Q: What does r²SCAN+rVV10 give for Ga18La12Cs5Ge10 (Pmm2)?
A: The volume is 29.4 Å³ per atom.

Q: What does r²SCAN give for NiBaO3 (R-3m)?
A: The theoretical band gap is 0.56 eV.

Q: What does a search for surface states (r²SCAN+rVV10) give for BeCdTe2 (Pna2_1) (remark: may differ on a face or cut of like energy)?
A: The theoretical part of the gap that surface states fill is 0.00 eV, the theoretical reach of filled surface states into the gap is 0.00 eV and the theoretical reach of empty surface states into the gap is 0.00 eV.

Q: What does r²SCAN+rVV10 give for SnPb3Te4 (Pm-3m)?
A: The formation energy is -0.43 eV per atom.

Task: estimate the r²SCAN result for InHg3AsSF4 (P3m1).
Answer: volume 21.6 Å³ per atom

Q: What does r²SCAN+rVV10 give for In3Co (P4_2/mnm)?
A: The formation energy is -0.02 eV per atom.

Task: estimate the r²SCAN result for the (001) surface of V3O7 (C2/m).
Answer: work function 5.43 eV

Q: What does r²SCAN give for GaPt6Dy2 (C2/m)?
A: The formation energy is -1.09 eV per atom.

Q: What does r²SCAN+rVV10 give for In4Ga3O13As (R3)?
A: The shear modulus is 39 GPa and the Young's modulus is 107 GPa.

Q: What does r²SCAN give for In6KAs5Te2(001) (P-4m2)?
A: The surface energy is 0.25 J/m².

Task: estimate the r²SCAN result for Al20Zn7Mo9(100) (C2/m).
Answer: surface energy 1.68 J/m²

Q: What does r²SCAN+rVV10 give for Au4Ag2Pt3(130) (C2/m)?
A: The surface energy is 1.64 J/m².

Task: estimate the r²SCAN+rVV10 result for ScSeBr (Pmmn).
Answer: net magnetic moment 0.00 μB per atom

Task: estimate the r²SCAN+U result for Ta2Ni12LiCsO18 (C2/m).
Answer: mean surface energy of the equilibrium shape 0.63 J/m², share of the equilibrium shape on its main form of face 62 %, flatness of the equilibrium shape 3.26, elongation of the equilibrium shape 1.02, sphericity of the equilibrium shape 0.70 and formation energy of a 5 nm particle -1.625 eV per atom

Q: What does r²SCAN+U give for Mo2O3(100) (Pbcn) (remark: with the H2O split)?
A: The adsorption energy of H2O on a metal or metalloid ion is -1.44 eV and the adsorption energy of CO on a metal or metalloid ion less that of H2O is 0.27 eV.

Task: estimate the HSEsol result for IrGa5Si3O15 (P2_1/m).
Answer: volume 11.2 Å³ per atom

Q: What does HSE06 give for Sn7Ti3O20 (Cmmm)?
A: The theoretical band gap is 3.70 eV.

Task: estimate the r²SCAN result for MnP-type SnPd(111).
Answer: surface energy 1.02 J/m²

Q: What does r²SCAN+rVV10 give for Ba5KSiAsO2 (Pmc2_1)?
A: The bulk modulus is 41 GPa.

Task: estimate the HSE06+D3 result for Cu2LiPSe4 (I-4).
Answer: theoretical least direct gap 1.92 eV, theoretical band gap with spin-orbit coupling 1.71 eV, density 4.99 g/cm³ and energy above competing phases 35 meV/atom

Task: estimate the r²SCAN+U+rVV10 result for Li2V4O11 (C2/m).
Answer: volume 15.0 Å³ per atom

Q: What does r²SCAN give for Cr23C6-type Co23B6(111)?
A: The adsorption energy of F by r2SCAN is -0.65 eV.

Task: estimate the G0W0@r²SCAN result for HfLiRbO3 (C2/c).
Answer: least direct gap by G0W0 from r2SCAN 6.89 eV and excess of the least direct gap over the band gap by G0W0 from r2SCAN 0.03 eV

Q: What does r²SCAN+rVV10 give for VSnO4 (Cmmm)?
A: The formation energy is -2.28 eV per atom.

Q: What does r²SCAN+rVV10 give for the (0001) surface of LuAg3Sb2S6 (R-3)?
A: The surface energy is 0.44 J/m².

Q: What does r²SCAN+U give for FeO2H (P-1)?
A: The largest atomic moment is 3.99 μB, the magnetisation is 0.00 T and the lead of parallel spins over the best other order is -158 meV per magnetic atom.
In the lab, FeO2H (Pnma) shows an ordered moment of 3.64 μB (for Fe, 64.8 K, neutron powder diffraction). In the lab, FeO2H (goethite, Pnma) shows a saturation magnetisation of 0.0025 T (weak moment from uncompensated spins at vacancies).

Task: estimate the r²SCAN+rVV10 result for Ge3Si (P3m1).
Answer: shear modulus 60 GPa and Young's modulus 143 GPa

Task: estimate the HSE06 result for Al3SbTe3 (R3m).
Answer: theoretical band gap 1.40 eV

Task: estimate the r²SCAN result for Zr32BC24N7 (P4/mmm).
Answer: formation energy -1.24 eV per atom

Q: What does r²SCAN+D4 give for Sb2As2OSe2S3 (P-1)?
A: The density is 4.48 g/cm³ and the energy above competing phases is 39 meV/atom.

Q: What does r²SCAN give for HfIn4Sc7Lu8N20 (R3m)?
A: The bulk modulus is 200 GPa.

Q: What does HSE06 give for InTaSe3 (Pnma)?
A: The theoretical band gap is 0.41 eV.